DFT results

Task: estimate the PBEsol result for the lithium lutetium arsenide Li₃LuAs₂ [P3̄m1, no. 164].
Answer: volume 16.4 A^3/atom

Q: What does HSE06 give for the Co-Pt-Pd compound Co₂PtPd [P4/mmm, no. 123] (remark: doubtful: the cell isn't fully relaxed)?
A: The volume is 14.2 A^3/atom.

Task: estimate the MACE-MPA-0 (machine-learned potential) result for K2CaIBr3 [Cm].
Answer: volume 36.6 A^3/atom

Task: estimate the TM result for H₂I₂K₄SSe [Pm, no. 6].
Answer: volume 31.0 A^3/atom

Task: estimate the PBEsol result for the Ca-Pd-In compound Ca₂Pd₃In [R3̄m, no. 166].
Answer: volume 19.7 A^3/atom

Q: What does r2SCAN give for the Au-Pd compound AuPd₃ [I4/mmm, no. 139]?
A: The volume is 15.6 A^3/atom.

Task: estimate the PET-MAD-S 1.6 (machine-learned potential) result for At₃Cd [C2, no. 5].
Answer: volume 46.3 A^3/atom

Task: estimate the LDA result for the barium strontium gallium silicide Ba₃SrGa₄Si₄ [P6̄m2, no. 187] (under uniaxial strain of -2.25% in the [0001] direction).
Answer: volume 24.2 A^3/atom

Q: What does PET-OMAD-S (machine-learned potential) give for AsMg₂P₃Si₂ [C2, no. 5]?
A: The volume is 21.3 A^3/atom.

Task: estimate the r2SCAN result for the sodium lithium tin fluoride NaLiSn₂F₆ [R3, no. 146] (remark: doubtful).
Answer: volume 15.5 A^3/atom

Task: estimate the r2SCAN result for the rubidium potassium iridium oxide Rb₂KIrO₆ [Fm3̄m, no. 225].
Answer: volume 17.4 A^3/atom

Task: estimate the r2SCAN+rVV10 result for the lithium tantalum bismuth oxide Li₂TaBiO₆ [R3, no. 146] (+0.5% (0001) biaxial strain).
Answer: volume 10.9 A^3/atom

Task: estimate the HSE06 result for the Mg-Ru-Ni-In compound Mg₃RuNi₂In₃ [P6̄2m, no. 189].
Answer: volume 17.2 A^3/atom

Task: estimate the PBEsol result for the Ta-Ir-Ti-Al compound TaIrTiAl [F4̄3m, no. 216] (remark: not the ground state).
Answer: volume 15.4 A^3/atom

Q: What does HSE06 give for the V-Mn-Zn compound VMnZn [I4mm, no. 107]?
A: The volume is 12.5 A^3/atom.

Q: What does r2SCAN+D3(BJ)-ATM give for Pd5InAs [P4/mmm]?
A: The volume is 16.0 A^3/atom.

Task: estimate the SevenNet-0 (machine-learned potential) result for InGa2B2As5 [R3m] (at 1.5 GPa).
Answer: volume 19.8 A^3/atom

Q: What does EAM (force field) give for the Pt-Ag compound PtAg₃ [Pm3̄m, no. 221] (under uniaxial strain of +2% in the [111] direction)?
A: The volume is 16.1 A^3/atom.

Task: estimate the PET-OMat-S (machine-learned potential) result for the aluminum gallium phosphide Al₂GaP₃ [P3m1, no. 156].
Answer: volume 20.9 A^3/atom

Task: estimate the PBEsol result for the gallium aluminum nitride Ga₂AlN₃ [I4̄m2, no. 119] (under uniaxial strain of -0.8% in the [110] direction).
Answer: volume 11.0 A^3/atom

Task: estimate the GFN1-xTB (tight binding) result for fcc Ir [Fm-3m] (+1.6% uniaxial strain along [110]).
Answer: volume 15.4 A^3/atom
As measured, unstrained Ir (Fm-3m) has a volume of 14.15 Å³/atom (diffraction).

Task: estimate the r2SCAN+rVV10 result for the Mg-Y-Cu-Ga compound MgYCu₂Ga₂ [P3̄m1, no. 164].
Answer: volume 17.2 A^3/atom

Q: What does r2SCAN give for BCa₃O₃P [P6₃/mmc, no. 194]?
A: The volume is 16.4 A^3/atom.

Q: What does MACE-MPA-0 (machine-learned potential) give for the iron boride FeB [Cmcm, no. 63] (+1.2% (001) biaxial strain)?
A: The volume is 7.9 A^3/atom.
In experiments on unstrained FeB (Pnma), the volume is 8.23 Å³/atom (300 K, diffraction).

Task: estimate the r2SCAN result for Ag3Sb [Pmmn] (+2.25% biaxial strain in the (010) plane).
Answer: volume 19.9 A^3/atom
When unstrained Ag3Sb (Pmmn) is measured, the volume is 19.03 Å³/atom (diffraction).

Task: estimate the PBEsol result for ClLi₂NaSe [I4mm, no. 107].
Answer: volume 22.2 A^3/atom

Q: What does MACE-MPA-0 (machine-learned potential) give for Ta2S5 [C2/m]?
A: The volume is 30.5 A^3/atom.

Q: What does PBEsol+U give for the titanium osmium phosphide Ti₂Os₃P₂ [R3m, no. 160]?
A: The volume is 14.3 A^3/atom.

Q: What does PBEsol give for Cl₃FPRb [P1, no. 1]?
A: The volume is 29.7 A^3/atom.

Q: What does PBEsol0 give for Rb2CdZnP2 [P-6m2]?
A: The volume is 27.5 A^3/atom.

Task: estimate the MACE-MPA-0 (machine-learned potential) result for the copper sulfide CuS [F4̄3m, no. 216].
Answer: volume 18.0 A^3/atom
Experiment gives CuS (P63/mmc) a volume of 16.97 Å³/atom (diffraction).

Task: estimate the PBEsol result for the cesium erbium sulfide CsErS₂ [R3̄m, no. 166] (+1.2% (0001) biaxial strain).
Answer: volume 28.2 A^3/atom